DFT results

When K2O (P-3) is calculated with SevenNet-0 (machine-learned potential), the volume is 22.5 A^3/atom. Experiment gives K2O (Fm-3m) a volume of 22.22 Å³/atom (diffraction).
When Li2La2In11Ga (Fmm2) is calculated with DFT (PBEsol), the volume is 23.7 A^3/atom.
We ran MACE-MPA-0 (machine-learned potential) on GaAl2Sb3 (Cm) and found that its volume is 29.9 A^3/atom.
When CsH2PO4 (P21/m) is calculated with r2SCAN+D4, the volume is 14.2 A^3/atom. Experiment gives CsH2PO4 (P21/m) a volume of 14.67 Å³/atom (diffraction).
We ran AM05 on ScGa3O6 (R3) and found that its volume is 10.3 A^3/atom.
When WMoGe2Si2 (Cmmm) is calculated with DFT (PBE), the volume is 14.5 A^3/atom.
We ran PET-OMat-S (machine-learned potential) on TiCoGe (P-62m) and found that its volume is 13.8 A^3/atom.
We ran DFT-LDA on SiGe7 (P-43m) and found that its volume is 21.9 A^3/atom.
When SnSi3 (Fmm2) is calculated with GFN1-xTB (tight binding), the volume is 25.4 A^3/atom.
When Ga3AsP2 (Cmc2_1) is calculated with GFN1-xTB (tight binding), the volume is 22.9 A^3/atom.
When Hf2CN (C2/m) is calculated with PET-OMat-S (machine-learned potential), the volume is 12.1 A^3/atom.
We ran CHGNet 0.3.0 (machine-learned potential) on fcc Co and found that its volume is 10.8 A^3/atom. Experimentally, it has a volume of 11.17 Å³/atom (diffraction).
We ran SCAN on Ge5C3 (P-43m) and found that its volume is 14.5 A^3/atom.
We ran Stillinger-Weber (force field) on Cd2SSe (Cm) and found that its volume is 26.2 A^3/atom.
When MoSTe (R3m) is calculated with r2SCAN+D3(BJ), the volume is 21.2 A^3/atom.
We ran RPBE+D3 on Bi2S2Se (P2/m) and found that its volume is 27.7 A^3/atom.
We ran DFT (PBE) on MnPtTe2 (P-3m1) and found that its volume is 22.3 A^3/atom.
When cubic CsO4Cl (F-43m) is calculated with DFT (PBE), the volume is 22.0 A^3/atom. Experiment gives CsO4Cl (F-43m) a volume of 21.01 Å³/atom (diffraction).
When LiAlSe2 (Cm) is calculated with MACE-MPA-0 (machine-learned potential), the volume is 23.7 A^3/atom.
We ran MACE-MPA-0 (machine-learned potential) on CeCuBi (F-43m) and found that its volume is 25.5 A^3/atom.
When BaFe2PAs (I4mm) is calculated with SevenNet-l3i5 (machine-learned potential), the volume is 19.1 A^3/atom.
We ran PET-MAD-S 1.6 (machine-learned potential) on Li2PdGa (F-43m) and found that its volume is 13.8 A^3/atom.
When AlGa3O6 (Cm) is calculated with SevenNet-0 (machine-learned potential), the volume is 10.7 A^3/atom.
We ran r2SCAN+rVV10 on MoSeTe (Cm) and found that its volume is 23.3 A^3/atom.